formula  space group  system  method  remark  result  measured
zirconium tin oxide (ZrSnO3)  Pbam  -  HSE06  without LO-TO splitting  ω_max(Γ) 787 1/cm  -
Sc6Sb5Te  C2/m  interstitial O  r2SCAN  -  single-atom oxygen binding energy in the host 2.58 eV; ΔV on adding one O atom 11.7 Å3; change in the cell's net magnetic moment due to a single oxygen interstitial 0.00 μB  -
Ba8Sr7WO4(O2)14  P1  -  r2SCAN  -  mass density 5.14 g cm⁻³; energy relative to competing phases 138 meV/atom; atomisation energy per atom 4.72 eV/atom  -
scandium tantalum nitride (ScTaN2)  P6_3/mmc  interstitial Cl atom (Cl_i)  r2SCAN  -  change in the cell's net magnetic moment due to a single chlorine interstitial 0.00 μB  -
Sc2V3O8  C2/m  -  HSE06  -  calculated bandgap 2.10 eV  -
In2Si2O7  C2/m  (110) surface  the study of adsorption in HSE06+D4 (starting from r²SCAN's structures)  -  OH adsorption energy (HSE06+D4) 2.093 eV  -
indium tungsten oxide (InWO4)  Cmmm  -  r2SCAN  -  cell volume per atom 12.1 Å^3/atom  -
matlockite-type barium fluorobromide  P4/nmm  -  r²SCAN+rVV10  -  shear modulus 21 GPa; E-modulus 54 GPa  -
Sr-Ni-Al compound SrNiAl4  Cmcm  (130) surface, spin-unpolarized  r2SCAN  perhaps lowered by a distortion  γ_surf 1.04 J/m^2  -
lead magnesium telluride (Pb15MgTe16)  Im-3m  -  HSEsol  -  magnetic moment per atom 0.00 Bohr magnetons per atom  -
orthorhombic Ba2SiO4  Pnma  site: Ba1  r²SCAN+U ΔSCF, scaled to measurement  -  estimated lowest 4f→5d absorption energy of Ce³⁺ 3.87 eV  -
tantalum vanadium iodide (TaVI6)  P-31m  -  r2SCAN  -  cell volume per atom 38.9 Å^3/atom  -
TiS3 (titanium trisulfide)  P2_1/m  -  HSE06+D3  -  magnetic moment per atom 0.00 Bohr magnetons per atom  -
Fe3Mg4PbP16O48  P-1  -  r²SCAN+U  the magnetic order is undecided  maximum atomic magnetic moment μ_max 3.51 μB; spontaneous magnetization 0.05 T; energetic preference for ferromagnetism over the lowest-lying alternative ordering -1 meV per magnetic atom  -
gadolinium cobalt boride (Gd2Co7B3)  P6/mmm  (10-10) surface  r2SCAN  -  γ_surf 2.33 J/m^2  -
rubidium mercury arsenide (RbHgAs)  P6_3/mmc  -  r2SCAN  -  shear modulus 17 GPa; E-modulus 43 GPa  -
beta-cadmium diphosphide  -  -  a fit to the RPA's screening (on r²SCAN's bands)  -  screening parameter 1.21 Å⁻¹  -
Al7Ga16In8BiO48  C2  -  r²SCANh  -  calculated bandgap 2.64 eV  -
AgZnGaS3  I-42d  -  HSE06  -  cell volume per atom 21.1 Å^3/atom  -
Sr2Sc2Ge2O  I4/mmm  -  r2SCAN  -  cell volume per atom 22.6 Å^3/atom  -
Sc6As5Te  C2/m  -  r2SCAN  -  magnetic moment per atom 0.00 Bohr magnetons per atom  -
Sr2SiS4  P2_1/m  -  r2SCAN  -  magnetic moment per atom 0.00 Bohr magnetons per atom  -
CrSi2-type niobium digermanide  -  (0001) surface  RPBE  -  RPBE molecular adsorption energy of N2 -0.52 eV  -
Ca9Pb3O2  P-3m1  -  r2SCAN  -  B0 46 GPa  -
M′-type samarium tantalate  -  -  r2SCAN  -  formation enthalpy -3.54 eV/atom  -
barium hafnium oxide (Ba2HfO4)  I4/mmm  spin-unpolarized  r2SCAN  -  cell volume per atom 16.7 Å^3/atom  -
zirconium tin boride (Zr5Sn3B)  P6_3/mcm  (10-10) surface  BEEF-vdW, on RPBE's structures  -  ΔE_ads of H* (DFT, BEEF-vdW) -0.68 eV; BEEF-vdW-computed energy of adsorption for OH -2.00 eV; ΔΔE_ads(H − OH) from DFT with BEEF-vdW 1.32 eV  -
ordered Ta0.2Nb0.8C  Immm  (105) surface  BEEF-vdW, on RPBE's structures  -  ΔE_ads of H* (DFT, BEEF-vdW) 0.13 eV; ΔE_ads of N* (DFT, BEEF-vdW) -0.19 eV; E_ads(H) − E_ads(N) (BEEF-vdW) 0.32 eV  -
Mn-Co-Sn compound Mn2CoSn  Imm2  -  r2SCAN  -  magnetic moment per atom 0.00 Bohr magnetons per atom  Mn2CoSn (F-43m): saturation moment per atom = 0.745 μB (polycrystal, 5 K, SQUID)
arsenopyrite-type RuSbS  -  -  HSE06  -  HSE06 differential Raman cross section per unit volume of the most intense peak above 50 cm⁻¹ 3881.4 10⁻⁹ per cm and steradian; HSE06 differential Raman cross section per unit volume summed over all non-LO lines above 50 cm⁻¹ 15841.1 10⁻⁹ per cm and steradian; fraction of the total integrated Raman intensity in the strongest peak (HSE06) 25 %; ω_max(Γ) in HSE06 without LO-TO splitting 429 1/cm  -
LiAcS2  P21/c  -  r²SCAN+rVV10  -  magnetic moment per atom 0.00 Bohr magnetons per atom  -
Ba-Rh-In compound Ba2Rh2In  C2/c  (11-2) surface  r²SCAN+rVV10  -  γ_surf 0.82 J/m^2  -